According to Tersoff (force field), wurtzite zinc(II) oxide (+2% uniaxial strain parallel to [11-20]) has an average volume per atom of 11.8 Å³/atom. When unstrained ZnO (P63mc) is measured, the volume is 11.90 Å³/atom (293 K, diffraction).
At the LDA level, scandium(III) selenide (space group R-3c, rhombohedral) shows an average volume per atom of 22.8 Å³/atom.